Computed values

Q: What does DFT (LDA) give for CaTlBi (space group F-43m)?
A: The theoretical bandgap energy is 0.00 eV.

Q: What does AM05 give for lonsdaleite (carbon) (space group P6$_{3}$/mmc)?
A: The theoretical bandgap energy is 3.07 eV.
In the lab, C (diamond, Fd-3m) shows a band gap of 5.5 eV.

Task: estimate the DFT-r2SCAN result for TlBiS2 (space group R-3m) (at 1.5 GPa).
Answer: theoretical bandgap energy 0.61 eV
Measurements on TlBiS2 (R-3m) at ambient pressure find a band gap of 0.4 eV.

Q: What does GW (G₀W₀@PBE) give for ordered Zr$_{0.5}$Ti$_{0.5}$Cl$_{4}$ (space group P2) ((001)-plane biaxial strain: +1.5%)?
A: The theoretical bandgap energy is 5.03 eV.